VSi₂ (vanadium disilicide) [I4/mmm] / PBE / DOS within ~0.2 eV of EF 0.412 states/eV per atom / mean carrier speed at the Fermi energy 4.957 10⁵ m/s
MnPt [P4/mmm] / r2SCAN (remark: not the ground state) / DOS within ~0.2 eV of EF 0.231 states/eV per atom / mean carrier speed at the Fermi energy 10.29 10⁵ m/s / spin polarization P close to the Fermi level -5.16 % / maximum site-projected spin moment 4.110 μB [experiment: ordered moment 4.3 μB (for Mn, atomically ordered)]
Si7C3 [Imm2] / PBEsol / DOS within ~0.2 eV of EF 0.190 states/eV per atom
B2 CdY [Pm-3m] / rSCAN / DOS within ~0.2 eV of EF 0.880 states/eV per atom / mean carrier speed at the Fermi energy 4.141 10⁵ m/s
CoCuAg [I4mm], under 3 GPa / vdW-DF / DOS within ~0.2 eV of EF 1.006 states/eV per atom / mean carrier speed at the Fermi energy 2.897 10⁵ m/s / spin polarization P close to the Fermi level -71.62 % / maximum site-projected spin moment 1.684 μB
NiPd₂IrSi₂ [P3m1] / r2SCAN / DOS within ~0.2 eV of EF 0.352 states/eV per atom
TlScGe [F-43m] / vdW-DF-cx / DOS within ~0.2 eV of EF 0.900 states/eV per atom / mean carrier speed at the Fermi energy 4.193 10⁵ m/s
Pd₂FeMn [P4/mmm] / WC (remark: not the ground state) / DOS within ~0.2 eV of EF 1.072 states/eV per atom / mean carrier speed at the Fermi energy 3.063 10⁵ m/s / spin polarization P close to the Fermi level -67.67 % / maximum site-projected spin moment 3.696 μB
Si3C2Ge [I-4m2], -4.5% biaxial strain in the (001) plane, other dimensions held / PBEsol / DOS within ~0.2 eV of EF 0.212 states/eV per atom / mean in-plane stress σ∥ (positive = tensile) -17.98 GPa
half-Heusler RuTiSb [F-43m] / LDA / DOS within ~0.2 eV of EF 1.432 states/eV per atom / mean carrier speed at the Fermi energy 2.354 10⁵ m/s
Ni₅Sc [P6/mmm], uniaxial strain ε = -2.4% along [0001] / RPBE / DOS within ~0.2 eV of EF 0.970 states/eV per atom / spin polarization P close to the Fermi level -36.76 % / maximum site-projected spin moment 0.408 μB / strain energy Es 6.677 meV per atom / tension-positive uniaxial stress -6.389 GPa
Co (cobalt) [Fm-3m] / PBEsol / DOS within ~0.2 eV of EF 1.133 states/eV per atom / mean carrier speed at the Fermi energy 3.776 10⁵ m/s / spin polarization P close to the Fermi level -73.11 % / Voigt–Reuss–Hill shear modulus 120.8 GPa / VRH Young's modulus 312.1 GPa / elastic modulus C11 346.0 GPa [experiment: Young's modulus 199.7 GPa (β (fcc), 298 K), C11 225 GPa (298 K); Co (hcp, P63/mmc): shear modulus 76.4 GPa]
ordered NiGe₀.₂₅Si₀.₇₅ [R3], +2.4% biaxial strain parallel to (0001) / PBEsol / DOS within ~0.2 eV of EF 0.365 states/eV per atom / strain energy Es 9.830 meV per atom / mean in-plane stress σ∥ (positive = tensile) 5.398 GPa
ReVSTe₃ [P3m1] / r2SCAN / DOS within ~0.2 eV of EF 0.845 states/eV per atom
Ni₂MnGe₂ [Cmcm], -2% biaxial strain parallel to (100) / PBE (remark: doubtful) / DOS within ~0.2 eV of EF 1.561 states/eV per atom / strain energy Es 5.877 meV per atom / mean in-plane stress σ∥ (positive = tensile) -3.551 GPa
L12-ordered PtFe₃ / r2SCAN / DOS within ~0.2 eV of EF 0.952 states/eV per atom / mean carrier speed at the Fermi energy 3.024 10⁵ m/s / spin polarization P close to the Fermi level -74.27 % / maximum site-projected spin moment 3.062 μB [experiment: ordered moment 2.7 μB (for Fe)]